DFT results

| crystal | space group | system | observed | functional | remark | result |
|---|---|---|---|---|---|---|
| (0 0 1)-oriented lithium surface | Fm-3m | film thickness 10.8 Å | - | WC | doubtful: it includes the strain energy of another functional's geometry | surface energy σ 0.50 J/m^2 |
| KAgSb2S4 | C2 | - | - | PBEsol+D3 | doubtful: it includes the strain energy of another functional's geometry | ΔE_mix vs. C2/c KSbS2 and C2/c AgSbS2 67.97 meV/atom |
| HfNbC2 | P-6m2 | - | - | DFT (PBE) | - | bulk elastic modulus 263 GPa |
| WCr2Si6 | C222 | - | - | LDA (VWN) | - | calculated gap between the highest occupied and lowest unoccupied levels 0.129 eV |
| Zr3WCoRuSi3 | Pm | - | - | MACE-MPA-0 (machine-learned potential) | - | volume per atom 15.9 A^3/atom |
| Hf4TiSnS12 | P-1 | - | - | PET-OMAD-S+D3(BJ) (machine-learned potential) | - | bulk elastic modulus 46 GPa |
| Sn2S3Se | P3m1 | - | - | PBE+D3(BJ) | - | lattice parameter a 3.711 angstrom; cell length c 11.71 angstrom |
| BaAu2 | P6/mmm | - | volume = 27.44 Å³/atom (diffraction) | PET-OMat-S (machine-learned potential) | - | volume per atom 29.4 A^3/atom |
| NaGeTaO5 | C2/c | neutral V_Ta, 32-site supercell | - | DFT (r2SCAN) | - | total magnetic moment per cell 5 Bohr magnetons; largest atomic spin magnetic moment 0.986 Bohr magnetons |
| Ge3Si | P-1 | - | - | HSE03 | - | calculated largest gap near EF 0.870 eV; calculated gap between the highest occupied and lowest unoccupied levels 0.870 eV |
| ZrTiN2 | R-3m | W_Zr, dopant: W, 25% | - | rSCAN | - | near-Fermi-level density of states (DOS, window half-width ≈ 0.4 eV) 0.412 states/eV per atom |
| (10-10)-oriented silicon carbide surface | P63/mmc | film thickness 4.9 Å | - | DFT-LDA | - | near-Fermi-level density of states (DOS, window half-width ≈ 0.2 eV) 0.169 states/eV per atom |